We ran DFT-PBE on Y3FeO6 (space group Cmc2_1, #36) and found that its formation energy is -3.0 eV/atom.

When W2TeSeS2 (space group Pmn2_1, #31) is calculated with vdW-DF3-opt2, the calculated excess of a free layer's least direct gap over its band gap is 0.08 eV, the depth of a free layer's highest filled level below the vacuum's is 5.53 eV, the step in the vacuum level across a free layer is 1.13 eV, the calculated excess of a free layer's band gap over the crystal's is 0.86 eV and the net moment of a free layer is 0 μB per nm².

We ran r2SCAN+rVV10 fit to orders, mean field on Co2PdS3 (space group P4_2/mmc, #131) and found that its mean-field Néel temperature by the fit to orders is 537 K.

We ran DFT-PBE on ZrBeSi (space group P-6m2, #187) and found that its formation energy is -0.8 eV/atom.

When Co2F7 (space group P-1, #2) is calculated with r2SCAN+U, the density is 3.82 g/cm³.

We ran DFT-r2SCAN on ThFe2Si2 (space group I4/mmm) and found that its largest atomic moment is 2.31 μB, its magnetisation is 0.00 T, its size of the spin polarisation at Fermi level is 0.0 % and its lead of parallel spins over the best other order is -43 meV per magnetic atom.

When Ca3Mn4O8 (space group R-3m, #166) is calculated with DFT-r2SCAN, the largest atomic moment is 4.23 μB, the magnetisation is 0.00 T and the lead of parallel spins over the best other order is -22 meV per magnetic atom.

When CsRbTlCl3 (space group I4/mmm, #139) is calculated with DFT-r2SCAN, the magnetic moment is 0.0 μB/atom.

We ran r2SCAN+rVV10 on KFe2Se3 (space group Cmcm, #63) and found that its formation energy is -0.8 eV/atom.

When NbPtAl (space group Pnma, #62) is calculated with DFT-r2SCAN, the formation energy is -0.8 eV/atom.

When HfHg3 (space group Pm-3m) is calculated with DFT-r2SCAN, the magnetic moment is 0.0 μB/atom.

We ran DFT-PBE on Fe3GaAs (space group P-6m2, #187) and found that its formation energy is 0.0 eV/atom.

When Cs2AgCl4 (space group Cmmm, #65) is calculated with HSEsol, the formation energy is -1.4 eV/atom.

When RbMo2O6 (space group Cmmm, #65) is calculated with DFT-r2SCAN, the formation energy is -2.2 eV/atom.

When PbFeO4 (space group P2/c, #13) is calculated with r2SCAN+U, the calculated band gap is 0.1 eV.

We ran DFT-PBE on PrOsSi3 (space group I4mm, #107) and found that its bulk modulus is 122 GPa.

We ran TASK on Cs3Ag3Bi2 (space group R-3m, #166) and found that its calculated excess of the least direct gap over the band gap in TASK is 0.36 eV.

We ran DFT-r2SCAN on EuIrGe3 (space group I4mm) and found that its formation energy is -0.6 eV/atom.

When LaHBr2 (space group P63/mmc) is calculated with r2SCAN+rVV10, the calculated band gap is 4.2 eV.

We ran r2SCAN+U on Sr2TiReO6 (space group I4/m) and found that its largest atomic moment is 1.21 μB, its magnetisation is 0.00 T, its size of the spin polarisation at Fermi level is 0.0 % and its lead of parallel spins over the best other order is -173.6 meV per magnetic atom.

When Y2C2Te (space group C2/m, #12) is calculated with DFT-r2SCAN, the density is 5.48 g/cm³, the energy above competing phases is -38 meV/atom, the cohesive energy is 6.08 eV/atom and the states at Fermi level is 0.35 per eV per atom.

When LiNbN2 (space group R-3m, #166) is calculated with r2SCAN, harmonic, the lowest optical phonon at Γ (negative if imaginary) by r2SCAN is -97 cm⁻¹, the highest phonon at Γ without the LO shift by r2SCAN is 670 cm⁻¹, the lowest phonon among the waves that double the cell (negative if imaginary) by r2SCAN is -118 cm⁻¹, the most imaginary phonon (negative, or 0 if there is none) by r2SCAN is -118 cm⁻¹ and the top of the phonon spectrum by r2SCAN is 707 cm⁻¹.

When gamma-Sr2GeSe4 is calculated with DFT-PBE, the calculated band gap is 1.8 eV. Measurements on Sr2GeSe4 (Ama2) find a band gap of 2.0 eV (optical).

We ran DFT-r2SCAN on MnCrMoO6 (space group C2/m, #12) and found that its calculated band gap is 0.5 eV.